HfNbMnCo (F-43m), (110) surface, 6.5 Å film by DFT-r2SCAN → specific surface energy 2.25 J m⁻²
Pd₄TiZrHfAs₄ (P1, no. 1), neutral V_Pd defect (site 4 of 4), 33-atom supercell, elemental reference states by MACE-MPA-0+D3(BJ) (machine-learned potential) → formation enthalpy 1.26 eV
Ti5Pt3 (Cmmm), Co substituting for Pt (next to 4 Pt and 8 Ti), 1 in 12 by MACE-MPA-0 (machine-learned potential) → ΔE_sub 1.27 eV
CuLaO₃ (P2₁/c, no. 14) by SevenNet-0 (machine-learned potential) → atomic volume 15.4 Å³/atom [experimental value: CuLaO3 (P4/mmm): volume 11.59 Å³/atom (diffraction)]
BiRu₂Sc (Fm3̄m, no. 225), (110) face, thickness t = 6.8 Å by DFT-r2SCAN → specific surface energy 1.64 J m⁻²
CoMn₈ (I4/mmm, no. 139), (100) face, thickness t = 11.0 Å by DFT-PBEsol (remark: doubtful) → magnetic moment 0.02 μB per atom
MgBa₂Ge₂O₇ (P4̄2₁m, no. 113), Cl_O defect (next to 1 Ge), 1 in every 14 substituted by r2SCAN+D3(BJ) → total spin moment per cell 1 μ_B, largest local spin magnetic moment μ_spin 0.142 μ_B
ZnIr₂Zr (Fm3̄m, no. 225), (110) face, thickness t = 4.4 Å by rev-vdW-DF2 → E_vac − E_F 4.48 eV
Ta3NiS6 (P6322) by PBEsol+DMFT → maximum long-time d-shell magnetic moment in the paramagnetic phase 0.592 μ_B, largest instantaneous d-shell magnetic moment 1.101 μ_B
Ga₄In₂PAs₅ (Cm, no. 8), neutral V_As defect (site 2 of 5), 36-atom supercell, elemental reference states by DFT-PBEsol → formation enthalpy 3.10 eV
LaSO (Cmce, no. 64), (110) face, thickness t = 5.4 Å by HSE06@PBE → E_vac − E_CBM 1.42 eV
Ca3Mg2Cu2P4 (P-3m1), neutral Ca vacancy (9-fold site), 33-atom cell by WC → calculated largest spacing between adjacent energy levels near the Fermi level 0.478 eV, calculated E_gap (HOMO-LUMO) 0.000 eV